Simulation summary

Crystal  Symmetry  Case  Theory  Remark  Result  experimental value
RhPd  P3m1  (11-20) slab, thickness t = 6.8 Å  rev-vdW-DF2  -  work function 5.0 eV  -
V₃SbRh₁₂  Im-3m  -  OFR2  doubtful: it includes the strain energy of another functional's geometry  energy of mixing from VRh3 and SbRh3 in the Pm-3m structure 3.503 meV/atom  -
Pb₇S₅SeTe  Cm  neutral Pb vacancy (site 4 of 7), 42-atom cell, μi = μi(pure element)  PBEsol  doubtful: it relaxed to a cell whose proportions differ from the given one's by over 8%  defect formation energy 2.1 eV  -
ordered W₀.₅Mo₂.₅Al  P-4m2  -  MS-PBEl  -  density of states within about 0.4 eV of the Fermi level 0.429 states/eV per atom  -
YSc4  I4/mmm  -  r2SCAN  -  energy of formation 0.1 eV per atom  -
Zr₂S  P-3m1  (11-20) slab, thickness t = 3.5 Å  HSE06  -  density of states within about 0.2 eV of the Fermi level 1.067 states/eV per atom  -
ordered SnS₀.₅Se₁.₅  Cm  2D form, 2-layer stack  r²SCAN+rVV10  doubtful  electron affinity 5.2 eV  -
ScTi₃  -  thin (001)-oriented layer, thickness ≈ 9 Å, indexed as {0001} in the underlying hexagonal cell, La substituted for the outermost Sc  v2-sregTM  -  density of states within about 0.2 eV of the Fermi level 1.194 states/eV per atom  -
K3HSe2O8  C2/m  -  OFR2  -  volume 15 Å³ per atom  K3HSe2O8 (C2/c): volume = 15.53 Å³/atom (diffraction)
NbNiCuAl  F-43m  neutral Al-on-Nb antisite, 32-atom cell, μi = μi(pure element)  HSE06  doubtful: it includes the strain energy of another functional's geometry  defect formation energy -0.8 eV  -
Pd₇Cu  Fm-3m  neutral Cu vacancy, 32-atom host supercell  TM  doubtful  density of states within about 0.4 eV of the Fermi level 1.409 states/eV per atom  -
Ti2ZnN  P63/mmc  Mo substituting for Zn, 1 in 8  EV93  -  density of states within about 0.4 eV of the Fermi level 0.624 states/eV per atom  -
Zr₃Ni₄SiGe₃  Imm2  -  MACE-MPA-0 (machine-learned potential)  -  transverse speed of sound in a polycrystal 3.447 km/s; elastic Debye temperature 462.0 K  -
Be₃Zn₃SiGe₅As₁₂  C2  -  PET-MAD-S 1.6 (machine-learned potential)  -  transverse speed of sound in a polycrystal 3.034 km/s; elastic Debye temperature 362.0 K  -
Pd₇In  I4/mmm  -  r2SCAN  -  energy of formation -0.3 eV per atom  -
Ru7Co  P-6m2  -  MACE-MPA-0 (machine-learned potential)  -  elastic constant C44 163.1 GPa; Poisson's ratio (Hill average) 0.251; longitudinal speed of sound in a polycrystal 7.018 km/s; transverse speed of sound in a polycrystal 4.047 km/s; elastic Debye temperature 561.0 K  -
Ba₂SrZn  P4mm  (110) slab, thickness t = 8.5 Å  PBEsol  -  density of states within about 0.2 eV of the Fermi level 1.325 states/eV per atom  -
Ba₈ZnGa₂  C2/m  (010) slab, thickness t = 8.6 Å  r2SCAN  -  mean distance to the nearest neighbour 3.310 Å; distance between the film's outermost nuclei 7.472 Å; shortest distance between two atoms 3.207 Å  -
Pd₅Sn  C2/m  substitutional Pt impurity at the Pd site (site 3 of 3), substituted fraction x = 1/30  r2SCAN  -  substitution energy 0.1 eV  -
TlAuI₆  C2/m  -  r²SCAN+SOC  doubtful  hole mass (harmonic mean over directions) 1.300 m_e  -
CrPt₆Sb  P4/mmm  -  r2SCAN  -  lattice constant a 3.962 Å; lattice constant c 8.019 Å  -
Mo₄Al₃  I4/mmm  substitutional Fe impurity at the Mo site (next to 6 Al and 8 Mo), substituted fraction x = 1/20  r²SCAN+rVV10  -  substitution energy 1.0 eV  -
NiTi₂O₅  Cmcm  (001) slab, thickness t = 9.8 Å  PBEsol  -  surface energy 1.3 J/m²  -
TiCuGeSi  P4/nmm  neutral Si-on-Cu antisite, 32-atom host supercell  HSE06  -  density of states within about 0.4 eV of the Fermi level 0.227 states/eV per atom  -